tetragonal Y2GaN3 (#139) | PET-OMat-S (machine-learned potential) | volume 14 Å3/atom
wurtzite cadmium(II) telluride, -1% biaxial strain in the (0001) plane | PBEsol | CBM effective mass 0.06 mₑ [experiment: unstrained CdTe (zincblende, F-43m): electron mass = 0.096 m_e (298 K)]
monoclinic Zn6MoWN8 (#6) | r2SCAN | a-axis length 5.311 angstrom | lattice constant b 6.515 angstrom | cell parameter along the c axis 5.639 angstrom | crystal density 6.674 g/cm3 | average nearest-neighbor distance ⟨d_NN⟩ 1.928 angstrom | lattice parameter β (conventional cell) 90.02 degrees
orthorhombic CsTiOSe (#25) | LDA | volume 25 Å3/atom
cubic NaAg3I4 (#215) | PBE | low-frequency dielectric constant 6
monoclinic MgCdZn2Se4 (#8) | PBEsol | hole conductivity effective mass (directional harmonic mean) 0.326 mₑ
rhombohedral indium metal (#166) | LDA | density of states N(E) averaged over approximately E_F ± 0.2 eV 0.516 states/eV per atom
Ta3Nb3C2S4 (P-3m1) | MACE-MPA-0 (machine-learned potential) | lowest zone-center optical phonon frequency (negative if imaginary) 15.95 cm^-1
tetragonal BaTiO3 (P4mm), +3% biaxial strain in the (100) plane | SevenNet-0 (machine-learned potential) | lowest zone-center optical phonon frequency (negative if imaginary) -234.9 cm^-1
monoclinic NaMg4LaAs4 (#10) | PBEsol | hole conductivity effective mass (directional harmonic mean) 0.268 mₑ | Hill shear modulus 33.42 GPa | E_Hill 82.47 GPa
tetragonal Bi2TiAlO6 (#123) | PBEsol+U | density of states N(E) averaged over approximately E_F ± 0.2 eV 0.273 states/eV per atom
orthorhombic BaPbTi2O6 (#25) | SevenNet-0 (machine-learned potential) | E_f -2.7 eV atom⁻¹
orthorhombic GeSiO4 (#31) | PBEsol | maximum distance from Si to its first-shell neighbors 1.812 angstrom
CsCl-type YZn | PET-OMAD-S (machine-learned potential) | volume 22 Å3/atom [experiment: volume = 22.56 Å³/atom (diffraction)]
TaSnSe4 (P-3m1), +3% biaxial strain in the (0001) plane | PBE+D3(BJ) | density of states N(E) averaged over approximately E_F ± 0.2 eV 0.395 states/eV per atom | energy relative to the unstrained structure 17.63 meV/atom | average in-plane stress (σ_xx + σ_yy)/2 (tensile > 0) 3.880 GPa
B1 magnesium monosulfide | AM05 | E_f -1.4 eV atom⁻¹ [experiment: formation enthalpy = -347.2 kJ/mol, or -1.799 eV/atom (rocksalt, 298 K)]